Computed values

| crystal | method | volume [Å³ per atom] | experimental value |
|---|---|---|---|
| CLYC (Cs2LiYCl6) | HSE06 | 29 | volume 28.82 Å³/atom (diffraction) |